Compound	Symmetry	Case	Theory	Result	measured
corundum-type Mg4Ta2O9	-	-	Boltzmann equation in r2SCAN	coherence fraction κ_C/(κ_P + κ_C) at 300 K from r2SCAN BTE calculations 6.66 %; ratio of largest to smallest principal lattice thermal conductivity at 300 K from the phonon Boltzmann equation at the r²SCAN level 1.13; r2SCAN BTE phonon thermal conductivity κ_ph in the direction of poorest heat conduction at 300 K 7.55 W m⁻¹ K⁻¹; mean phonon Γ/ω at 300 K (r2SCAN BTE) 1.62 %; average lattice thermal conductivity at 300 K from the Boltzmann transport equation with r2SCAN 7.87 W m⁻¹ K⁻¹	-
Ba2Hf7O16	R-3	-	Boltzmann equation in r2SCAN	coherence fraction κ_C/(κ_P + κ_C) at 300 K from r2SCAN BTE calculations 13.99 %; ratio of largest to smallest principal lattice thermal conductivity at 300 K from the phonon Boltzmann equation at the r²SCAN level 1.56; r2SCAN BTE phonon thermal conductivity κ_ph in the direction of poorest heat conduction at 300 K 3.93 W m⁻¹ K⁻¹; mean phonon Γ/ω at 300 K (r2SCAN BTE) 2.67 %; isotropic average of the lattice thermal conductivity at 300 K at the r2SCAN level 4.67 W m⁻¹ K⁻¹	-
NaAgZn4Sc2O8	P-3m1	-	Boltzmann equation in r2SCAN	coherence fraction κ_C/(κ_P + κ_C) at 300 K from r2SCAN BTE calculations 2.12 %; κ_ph anisotropy (most conductive over least conductive direction) at T = 300 K in r2SCAN 3.2; lattice thermal conductivity along the least conductive direction at 300 K (r2SCAN) 5.00 W m⁻¹ K⁻¹; mean phonon Γ/ω (r2SCAN, 300 K) 1.4 %; average lattice thermal conductivity at 300 K from the Boltzmann transport equation with r2SCAN 12.46 W m⁻¹ K⁻¹	-
MgCo2O4	Pnma	-	Boltzmann equation in r2SCAN	coherence fraction κ_C/(κ_P + κ_C) at 300 K from r2SCAN BTE calculations 4.57 %; ratio of largest to smallest principal lattice thermal conductivity at 300 K from the phonon Boltzmann equation at the r²SCAN level 3.88; r2SCAN BTE phonon thermal conductivity κ_ph in the direction of poorest heat conduction at 300 K 6.77 W m⁻¹ K⁻¹; mean phonon Γ/ω at 300 K (r2SCAN BTE) 1.17 %; average lattice thermal conductivity at 300 K from the Boltzmann transport equation with r2SCAN 14.21 W m⁻¹ K⁻¹	-
zinc-blende GaN	F-43m	-	Boltzmann equation in r2SCAN	coherence fraction κ_C/(κ_P + κ_C) at 300 K from r2SCAN BTE calculations 1.00 %; ratio of largest to smallest principal lattice thermal conductivity at 300 K from the phonon Boltzmann equation at the r²SCAN level 1.00; r2SCAN BTE phonon thermal conductivity κ_ph in the direction of poorest heat conduction at 300 K 224.11 W m⁻¹ K⁻¹; mean phonon Γ/ω at 300 K (r2SCAN BTE) 0.20 %; isotropic average of the lattice thermal conductivity at 300 K at the r2SCAN level 224.0 W m⁻¹ K⁻¹	GaN (phase not stated): thermal conductivity 2.3 W/(cm K) (single crystal, approximate value, dislocation density below mid 10^6)
HgCdTe2	R3m	-	Boltzmann equation in r2SCAN	coherence fraction κ_C/(κ_P + κ_C) at 300 K from r2SCAN BTE calculations 5.48 %; ratio of largest to smallest principal lattice thermal conductivity at 300 K from the phonon Boltzmann equation at the r²SCAN level 1.12; r2SCAN BTE phonon thermal conductivity κ_ph in the direction of poorest heat conduction at 300 K 1.18 W m⁻¹ K⁻¹; mean phonon Γ/ω at 300 K (r2SCAN BTE) 5.40 %; isotropic average of the lattice thermal conductivity at 300 K at the r2SCAN level 1.28 W m⁻¹ K⁻¹	-
SnGeTe2	Pmc21	-	Boltzmann equation in r2SCAN+rVV10	coherence fraction κ_C/(κ_P + κ_C) at 300 K from r2SCAN BTE calculations 4.25 %; ratio of largest to smallest principal lattice thermal conductivity at 300 K from the phonon Boltzmann equation at the r²SCAN level 3.84; r2SCAN BTE phonon thermal conductivity κ_ph in the direction of poorest heat conduction at 300 K 0.72 W m⁻¹ K⁻¹; mean phonon Γ/ω at 300 K (r2SCAN BTE) 1.68 %; average lattice thermal conductivity at 300 K from the Boltzmann transport equation with r2SCAN 1.61 W m⁻¹ K⁻¹	-
Ag2InGaO4	P-3m1	-	Boltzmann equation in r2SCAN	coherence fraction κ_C/(κ_P + κ_C) at 300 K from r2SCAN BTE calculations 2.20 %; ratio of largest to smallest principal lattice thermal conductivity at 300 K from the phonon Boltzmann equation at the r²SCAN level 1.56; r2SCAN BTE phonon thermal conductivity κ_ph in the direction of poorest heat conduction at 300 K 11.43 W m⁻¹ K⁻¹; mean phonon Γ/ω at 300 K (r2SCAN BTE) 2.30 %; average lattice thermal conductivity at 300 K from the Boltzmann transport equation with r2SCAN 13.56 W m⁻¹ K⁻¹; r2SCAN orientationally averaged lattice thermal conductivity κ_lat for 50 nm grains at 300 K 6.8 W m⁻¹ K⁻¹	-
La6MoO12	R-3	-	Boltzmann equation in r2SCAN	coherence fraction κ_C/(κ_P + κ_C) at 300 K from r2SCAN BTE calculations 14.02 %; ratio of largest to smallest principal lattice thermal conductivity at 300 K from the phonon Boltzmann equation at the r²SCAN level 1.31; r2SCAN BTE phonon thermal conductivity κ_ph in the direction of poorest heat conduction at 300 K 2.81 W m⁻¹ K⁻¹; mean phonon Γ/ω at 300 K (r2SCAN BTE) 3.29 %; average lattice thermal conductivity at 300 K from the Boltzmann transport equation with r2SCAN 3.11 W m⁻¹ K⁻¹	-
Cs4ZnGa2SnTe8	P2	-	Boltzmann equation in r2SCAN	coherence fraction κ_C/(κ_P + κ_C) at 300 K from r2SCAN BTE calculations 30.89 %; ratio of largest to smallest principal lattice thermal conductivity at 300 K from the phonon Boltzmann equation at the r²SCAN level 3.13; r2SCAN BTE phonon thermal conductivity κ_ph in the direction of poorest heat conduction at 300 K 0.20 W m⁻¹ K⁻¹; mean phonon Γ/ω at 300 K (r2SCAN BTE) 6.15 %; isotropic average of the lattice thermal conductivity at 300 K at the r2SCAN level 0.35 W m⁻¹ K⁻¹	-
Sc2SeS2	Immm	-	Boltzmann equation in r2SCAN	coherence fraction κ_C/(κ_P + κ_C) at 300 K from r2SCAN BTE calculations 1.45 %; ratio of largest to smallest principal lattice thermal conductivity at 300 K from the phonon Boltzmann equation at the r²SCAN level 1.66; r2SCAN BTE phonon thermal conductivity κ_ph in the direction of poorest heat conduction at 300 K 7.66 W m⁻¹ K⁻¹; mean phonon Γ/ω at 300 K (r2SCAN BTE) 1.48 %; average lattice thermal conductivity at 300 K from the Boltzmann transport equation with r2SCAN 10.06 W m⁻¹ K⁻¹; r2SCAN orientationally averaged lattice thermal conductivity κ_lat for 20 nm grains at 300 K 3.7 W m⁻¹ K⁻¹	-
Cs3RbPb2Si2	P-42c	-	Boltzmann equation in r2SCAN	coherence fraction κ_C/(κ_P + κ_C) at 300 K from r2SCAN BTE calculations 63.07 %; ratio of largest to smallest principal lattice thermal conductivity at 300 K from the phonon Boltzmann equation at the r²SCAN level 1.08; r2SCAN BTE phonon thermal conductivity κ_ph in the direction of poorest heat conduction at 300 K 0.15 W m⁻¹ K⁻¹; mean phonon Γ/ω at 300 K (r2SCAN BTE) 7.83 %; isotropic average of the lattice thermal conductivity at 300 K at the r2SCAN level 0.16 W m⁻¹ K⁻¹	-
Al6Sb4Te3	Cc	-	Boltzmann equation in r2SCAN+rVV10	coherence fraction κ_C/(κ_P + κ_C) at 300 K from r2SCAN BTE calculations 1.83 %; κ_L,max/κ_L,min (r2SCAN+vdW, 300 K) 2.2; κ_lat along the lowest-conductivity axis (T = 300 K, r2SCAN+rVV10) 4.05 W m⁻¹ K⁻¹; mean relative phonon linewidth at 300 K (dispersion-corrected r2SCAN) 0.4 %; average lattice thermal conductivity at 300 K from the Boltzmann transport equation with r2SCAN 6.77 W m⁻¹ K⁻¹	-
RbNaMgCl4	Pmc21	-	Boltzmann equation in r2SCAN	coherence fraction κ_C/(κ_P + κ_C) at 300 K from r2SCAN BTE calculations 32.70 %; ratio of largest to smallest principal lattice thermal conductivity at 300 K from the phonon Boltzmann equation at the r²SCAN level 2.39; r2SCAN BTE phonon thermal conductivity κ_ph in the direction of poorest heat conduction at 300 K 0.64 W m⁻¹ K⁻¹; mean phonon Γ/ω at 300 K (r2SCAN BTE) 5.35 %; isotropic average of the lattice thermal conductivity at 300 K at the r2SCAN level 0.95 W m⁻¹ K⁻¹	-
BeH2	P41212	-	Boltzmann equation in r2SCAN	coherence fraction κ_C/(κ_P + κ_C) at 300 K from r2SCAN BTE calculations 3.59 %; ratio of largest to smallest principal lattice thermal conductivity at 300 K from the phonon Boltzmann equation at the r²SCAN level 1.28; r2SCAN BTE phonon thermal conductivity κ_ph in the direction of poorest heat conduction at 300 K 13.11 W m⁻¹ K⁻¹; mean phonon Γ/ω at 300 K (r2SCAN BTE) 3.39 %; isotropic average of the lattice thermal conductivity at 300 K at the r2SCAN level 14.3 W m⁻¹ K⁻¹	-
Ti3GeO8	C222	-	Boltzmann equation in r2SCAN	coherence fraction κ_C/(κ_P + κ_C) at 300 K from r2SCAN BTE calculations 6.88 %; ratio of largest to smallest principal lattice thermal conductivity at 300 K from the phonon Boltzmann equation at the r²SCAN level 1.45; r2SCAN BTE phonon thermal conductivity κ_ph in the direction of poorest heat conduction at 300 K 8.87 W m⁻¹ K⁻¹; mean phonon Γ/ω at 300 K (r2SCAN BTE) 2.56 %; isotropic average of the lattice thermal conductivity at 300 K at the r2SCAN level 11.5 W m⁻¹ K⁻¹	-
HfZrO4	P-4m2	-	Boltzmann equation in r2SCAN	coherence fraction κ_C/(κ_P + κ_C) at 300 K from r2SCAN BTE calculations 15.89 %; ratio of largest to smallest principal lattice thermal conductivity at 300 K from the phonon Boltzmann equation at the r²SCAN level 1.32; r2SCAN BTE phonon thermal conductivity κ_ph in the direction of poorest heat conduction at 300 K 2.96 W m⁻¹ K⁻¹; mean phonon Γ/ω at 300 K (r2SCAN BTE) 7.08 %; average lattice thermal conductivity at 300 K from the Boltzmann transport equation with r2SCAN 3.59 W m⁻¹ K⁻¹; r2SCAN orientationally averaged lattice thermal conductivity κ_lat for 20 nm grains at 300 K 3 W m⁻¹ K⁻¹	-
Sr3SnI2	Fddd	-	Boltzmann equation in r2SCAN+rVV10	coherence fraction κ_C/(κ_P + κ_C) at 300 K from r2SCAN BTE calculations 25.05 %; ratio of largest to smallest principal lattice thermal conductivity at 300 K from the phonon Boltzmann equation at the r²SCAN level 1.06; r2SCAN BTE phonon thermal conductivity κ_ph in the direction of poorest heat conduction at 300 K 0.55 W m⁻¹ K⁻¹; mean phonon Γ/ω at 300 K (r2SCAN BTE) 4.06 %; average lattice thermal conductivity at 300 K from the Boltzmann transport equation with r2SCAN 0.57 W m⁻¹ K⁻¹	-
La3Cu3BiSb3	C2	-	Boltzmann equation in r2SCAN	coherence fraction κ_C/(κ_P + κ_C) at 300 K from r2SCAN BTE calculations 8.49 %; ratio of largest to smallest principal lattice thermal conductivity at 300 K from the phonon Boltzmann equation at the r²SCAN level 1.07; r2SCAN BTE phonon thermal conductivity κ_ph in the direction of poorest heat conduction at 300 K 2.10 W m⁻¹ K⁻¹; mean phonon Γ/ω at 300 K (r2SCAN BTE) 1.08 %; average lattice thermal conductivity at 300 K from the Boltzmann transport equation with r2SCAN 2.18 W m⁻¹ K⁻¹	-
SrMgO2	Pnma	-	Boltzmann equation in r2SCAN	coherence fraction κ_C/(κ_P + κ_C) at 300 K from r2SCAN BTE calculations 5.79 %; ratio of largest to smallest principal lattice thermal conductivity at 300 K from the phonon Boltzmann equation at the r²SCAN level 2.00; r2SCAN BTE phonon thermal conductivity κ_ph in the direction of poorest heat conduction at 300 K 4.66 W m⁻¹ K⁻¹; mean phonon Γ/ω at 300 K (r2SCAN BTE) 1.84 %; average lattice thermal conductivity at 300 K from the Boltzmann transport equation with r2SCAN 6.93 W m⁻¹ K⁻¹; r2SCAN orientationally averaged lattice thermal conductivity κ_lat for 20 nm grains at 300 K 3.7 W m⁻¹ K⁻¹	-
NiPd3O8	C2/m	-	Boltzmann equation in r2SCAN	coherence fraction κ_C/(κ_P + κ_C) at 300 K from r2SCAN BTE calculations 0.00 %; ratio of largest to smallest principal lattice thermal conductivity at 300 K from the phonon Boltzmann equation at the r²SCAN level 1.48; r2SCAN BTE phonon thermal conductivity κ_ph in the direction of poorest heat conduction at 300 K 45.71 W m⁻¹ K⁻¹; mean phonon Γ/ω at 300 K (r2SCAN BTE) 0.40 %; isotropic average of the lattice thermal conductivity at 300 K at the r2SCAN level 54.5 W m⁻¹ K⁻¹	-
orthorhombic-I ZrO2	-	-	Boltzmann equation in r2SCAN	coherence fraction κ_C/(κ_P + κ_C) at 300 K from r2SCAN BTE calculations 6.04 %; ratio of largest to smallest principal lattice thermal conductivity at 300 K from the phonon Boltzmann equation at the r²SCAN level 1.25; r2SCAN BTE phonon thermal conductivity κ_ph in the direction of poorest heat conduction at 300 K 9.40 W m⁻¹ K⁻¹; mean phonon Γ/ω (r2SCAN, 300 K) 1.7 %; isotropic average of the lattice thermal conductivity at 300 K at the r2SCAN level 10.87 W m⁻¹ K⁻¹	ZrO2 (phase not stated): thermal conductivity 2 W/(m K) (typical value)
Bi2GaAsTe6	R-3	-	Boltzmann equation in r2SCAN+rVV10	coherence fraction κ_C/(κ_P + κ_C) at 300 K from r2SCAN BTE calculations 6.79 %; ratio of largest to smallest principal lattice thermal conductivity at 300 K from the phonon Boltzmann equation at the r²SCAN level 3.71; r2SCAN BTE phonon thermal conductivity κ_ph in the direction of poorest heat conduction at 300 K 0.48 W m⁻¹ K⁻¹; mean phonon Γ/ω at 300 K (r2SCAN BTE) 1.57 %; average lattice thermal conductivity at 300 K from the Boltzmann transport equation with r2SCAN 1.36 W m⁻¹ K⁻¹	-
Ru4Os5Ga3Al3Si9	P-1	temperature: 300	Boltzmann equation in r2SCAN	coherence fraction κ_C/(κ_P + κ_C) at 300 K from r2SCAN BTE calculations 10.33 %	-
Ga2Te5	Pnnm	-	Boltzmann equation in r2SCAN+rVV10	coherence fraction κ_C/(κ_P + κ_C) at 300 K from r2SCAN BTE calculations 2.87 %; ratio of largest to smallest principal lattice thermal conductivity at 300 K from the phonon Boltzmann equation at the r²SCAN level 3.07; r2SCAN BTE phonon thermal conductivity κ_ph in the direction of poorest heat conduction at 300 K 1.60 W m⁻¹ K⁻¹; mean phonon Γ/ω at 300 K (r2SCAN BTE) 1.52 %; average lattice thermal conductivity at 300 K from the Boltzmann transport equation with r2SCAN 2.88 W m⁻¹ K⁻¹	-
NbSiO4	I41/amd	-	Boltzmann equation in r2SCAN	coherence fraction κ_C/(κ_P + κ_C) at 300 K from r2SCAN BTE calculations 2.00 %; mean phonon Γ/ω (r2SCAN, 300 K) 1.1 %	-
AlAsO4	I-4	-	Boltzmann equation in r2SCAN	coherence fraction κ_C/(κ_P + κ_C) at 300 K from r2SCAN BTE calculations 2.97 %; ratio of largest to smallest principal lattice thermal conductivity at 300 K from the phonon Boltzmann equation at the r²SCAN level 1.47; r2SCAN BTE phonon thermal conductivity κ_ph in the direction of poorest heat conduction at 300 K 5.60 W m⁻¹ K⁻¹; mean phonon Γ/ω at 300 K (r2SCAN BTE) 2.47 %; average lattice thermal conductivity at 300 K from the Boltzmann transport equation with r2SCAN 7.35 W m⁻¹ K⁻¹; r2SCAN orientationally averaged lattice thermal conductivity κ_lat for 20 nm grains at 300 K 4.1 W m⁻¹ K⁻¹	-
Fe7Ga5Al19	Pm	-	Boltzmann equation in r2SCAN	coherence fraction κ_C/(κ_P + κ_C) at 300 K from r2SCAN BTE calculations 52.37 %; ratio of largest to smallest principal lattice thermal conductivity at 300 K from the phonon Boltzmann equation at the r²SCAN level 1.01; r2SCAN BTE phonon thermal conductivity κ_ph in the direction of poorest heat conduction at 300 K 1.27 W m⁻¹ K⁻¹; mean phonon Γ/ω at 300 K (r2SCAN BTE) 4.12 %; isotropic average of the lattice thermal conductivity at 300 K at the r2SCAN level 1.28 W m⁻¹ K⁻¹	-
ZrSnO4	Pc	-	Boltzmann equation in r2SCAN	coherence fraction κ_C/(κ_P + κ_C) at 300 K from r2SCAN BTE calculations 4.20 %; ratio of largest to smallest principal lattice thermal conductivity at 300 K from the phonon Boltzmann equation at the r²SCAN level 1.45; r2SCAN BTE phonon thermal conductivity κ_ph in the direction of poorest heat conduction at 300 K 6.19 W m⁻¹ K⁻¹; mean phonon Γ/ω at 300 K (r2SCAN BTE) 1.51 %; isotropic average of the lattice thermal conductivity at 300 K at the r2SCAN level 7.9 W m⁻¹ K⁻¹	-
MgHgSi2As4	I-4	-	Boltzmann equation in r2SCAN	coherence fraction κ_C/(κ_P + κ_C) at 300 K from r2SCAN BTE calculations 2.51 %; ratio of largest to smallest principal lattice thermal conductivity at 300 K from the phonon Boltzmann equation at the r²SCAN level 1.14; r2SCAN BTE phonon thermal conductivity κ_ph in the direction of poorest heat conduction at 300 K 3.24 W m⁻¹ K⁻¹; mean phonon Γ/ω at 300 K (r2SCAN BTE) 1.38 %; average lattice thermal conductivity at 300 K from the Boltzmann transport equation with r2SCAN 3.53 W m⁻¹ K⁻¹	-
Zn2Sn2As3P	C2	-	Boltzmann equation in r2SCAN+rVV10	coherence fraction κ_C/(κ_P + κ_C) at 300 K from r2SCAN BTE calculations 0.54 %; ratio of largest to smallest principal lattice thermal conductivity at 300 K from the phonon Boltzmann equation at the r²SCAN level 1.11; r2SCAN BTE phonon thermal conductivity κ_ph in the direction of poorest heat conduction at 300 K 17.53 W m⁻¹ K⁻¹; mean phonon Γ/ω at 300 K (r2SCAN BTE) 1.05 %; average lattice thermal conductivity at 300 K from the Boltzmann transport equation with r2SCAN 18.55 W m⁻¹ K⁻¹	ZnSnP0.5As1.5 (alloy, I-42d): thermal conductivity 2.8 W/(m K) (300 K, flash thermal diffusivity)
CuVF6	P-1	-	Boltzmann equation in r2SCAN	coherence fraction κ_C/(κ_P + κ_C) at 300 K from r2SCAN BTE calculations 9.24 %; mean phonon Γ/ω at 300 K (r2SCAN BTE) 3.41 %	-